First-principles data

[r²SCAN] PrVO3 [No. 221] (remark: doubtful): cell volume per atom = 11.6 Å^3/atom; vs measured: volume = 11.77 Å³/atom (diffraction)
[HSE] In4P3As [R3m], (11-20) surface, 10.5 Å film: surface formation energy = 0.64 J/m²
[HSE] Cd5S4Te [I-4m2]: cell volume per atom = 27.3 Å^3/atom
[MACE-MPA-0 (machine-learned potential)] (100)-oriented SnGeTe2 surface [No. 43], d_slab = 6.5 Å: surface formation energy = 0.35 J/m²
[HSE] Ca3Ga4Al2 [C2/m], (010) surface, 6.6 Å film (remark: doubtful: it includes the strain energy of another functional's geometry): surface formation energy = 1.00 J/m²
[rVV10] Rb3NaMo2O8 [No. 164], Ta_{Mo} defect, 1 out of 6 (remark: doubtful: it includes the strain energy of another functional's geometry): energy of substitution = 0.83 eV
[HSE] Sc2Au2Zn3, (100) film, ca. 9 Å thick, in the ordered crystal's own setting: theoretical band gap = 0.00 eV
[SevenNet-0 (machine-learned potential)] Pb6S5Te [No. 10], Bi_{Te} defect, 1 out of 4: energy of substitution = 1.20 eV
[AM05] (11-20)-oriented BaLa2Co surface [No. 164], d_slab = 10.1 Å: surface formation energy = 0.93 J/m²
[DFT-LDA] CsRb2Ag3As2 [No. 166], neutral v_{Rb} defect, 32-atom host supercell, chemical potentials taken from the elemental phases (remark: doubtful: it includes the strain energy of another functional's geometry): E_form = 2.16 eV
[HSE] (110)-oriented MgCN2 surface [No. 122], d_slab = 12.6 Å (remark: doubtful: the cells may differ in a second way, such as a distortion that only some of them made, so their differences needn't come from the stated change): IP = 7.18 eV
[MACE-MPA-0 (machine-learned potential)] AlHfNbO6 [P42nm]: cell volume per atom = 11.4 Å^3/atom
[r²SCAN] (100)-oriented YZrBi surface [No. 129], d_slab = 6.5 Å: surface formation energy = 1.26 J/m²
[optB88-vdW] KNiIrCl6 [P312], neutral Cl interstitial, 27-atom cell, from the pure elements (remark: doubtful: it includes the strain energy of another functional's geometry): E_form = 0.09 eV
[r²SCAN] CoNi3Cu4 [No. 35], neutral v_{Co} defect, supercell size: 32 atoms: average outward movement of the atoms coordinating the defect site = -0.027 angstrom, maximum atomic displacement in the host lattice = 0.136 angstrom
[DFT-LDA] Ga [Cmcm], (110) surface, 13.1 Å film: vacuum work function = 4.21 eV; vs measured: Ga (Cmce): work function = 4.32 eV (polycrystal, photoelectric effect)